DFT results

Task: estimate the r²SCAN result for Sc₂AlO (scandium aluminum oxide) [P6₃/mmc, no. 194].
Answer: computed bandgap 0.00 eV

Q: What does TASK give for BeGeN₂ [Pna2₁, no. 33]?
A: The computed bandgap is 4.59 eV.
Experiment gives BeGeN2 (Pmc21) a band gap of 4.9 eV (powder, diffuse reflectance).